First-principles data

## Ga3AlO6 [Cm]
HSE06 results
calculated band gap: 4.61 eV
measured: Al0.5Ga1.5O3 (alloy, monoclinic beta, C2/m): band gap = 5.15 eV (film, XPS energy loss onset)

## Bi3Rh3O11 [No. 201]
r²SCAN results
calculated band gap: 0.00 eV

## HgGa2Si6Se2 [No. 166]
TASK results
calculated band gap: 1.42 eV

## K4MgP14 [No. 2]
HSE06 results
calculated band gap: 2.84 eV

## Ba2Ge4Te3Se7 [No. 155]
G0W0 with spin-orbit coupling results
calculated band gap: 1.52 eV

## dichlorodioxomolybdenum(VI) [No. 12]
HSE06 results
calculated band gap: 2.99 eV

## K4Mg2ZrTiSi4 [P-42m]
HSE06 results
calculated band gap: 0.71 eV

## CsGe8H [No. 11]
HSE06 results
calculated band gap: 0.69 eV

## K2Pd3Te4 [No. 129]
HSE06 results
calculated band gap: 1.03 eV

## PbBi12O20 [No. 197]
HSE06 results
calculated band gap: 3.26 eV

## AgNiCoO4 [No. 11]
HSEsol results
calculated band gap: 1.50 eV

## BaS8 [No. 5]
HSE06 results
calculated band gap: 3.07 eV

## Ge2Sb2Te2S3 [No. 164]
HSE06+D3 results
remark: without spin-orbit coupling
calculated band gap: 0.19 eV

## CaGa2Si2As4 [No. 166]
r2SCAN+rVV10 results
calculated band gap: 0.13 eV

## Ca9Hg11O20 [No. 2]
r2SCAN0 results
calculated band gap: 4.87 eV

## xenon(II) fluoride [No. 139], no spin
HSE06+D3 results
calculated band gap: 4.69 eV

## La4O4S3 [No. 38]
HSE06 results
calculated band gap: 3.39 eV

## Bi10Ti12O39 [No. 143]
r2SCANh results
calculated band gap: 1.90 eV

## DyYO2S [P3m1]
r²SCAN results
remark: 4f levels left out
calculated band gap: 3.40 eV

## BiTiSe2 [R-3m]
r2SCAN+rVV10 results
calculated band gap: 0.00 eV

## Li2MgCrRe2B6P12 [No. 8]
HSE06 results
calculated band gap: 1.27 eV

## AuCl [F-43m]
r2SCAN+rVV10 results
remark: without spin-orbit coupling
calculated band gap: 0.00 eV

## zircon gadolinium orthovanadate
HSE06 results
calculated band gap: 4.62 eV

## Cr4Ti5GeO18 [No. 2]
r2SCAN+U results
calculated band gap: 2.28 eV

## Rb2AuAs [Cmcm]
HSE06 results
calculated band gap: 1.56 eV

## LaLuO3 [Pnma]
HSE06 results
calculated band gap: 6.37 eV
measured: optical gap = 5.6 eV (perovskite)

## Cs2NaPt3IrTe6 [No. 166]
HSE06 results
calculated band gap: 1.63 eV

## CaSe [P63/mmc]
HSE06 results
calculated band gap: 3.20 eV
measured: CaSe (NaCl structure, Fm-3m): band gap = 3.85 eV (2 K, indirect, X-Gamma)

## MgP4Te [Pmn21]
HSE06 results
calculated band gap: 0.36 eV

## Mg11NiO12 [No. 123]
r2SCAN+U results
calculated band gap: 4.06 eV

## (NO)F·3HF [Cc]
HSE06 results
calculated band gap: 5.69 eV

## BaPtSi2P [No. 107]
PBEsol results
calculated band gap: 0.00 eV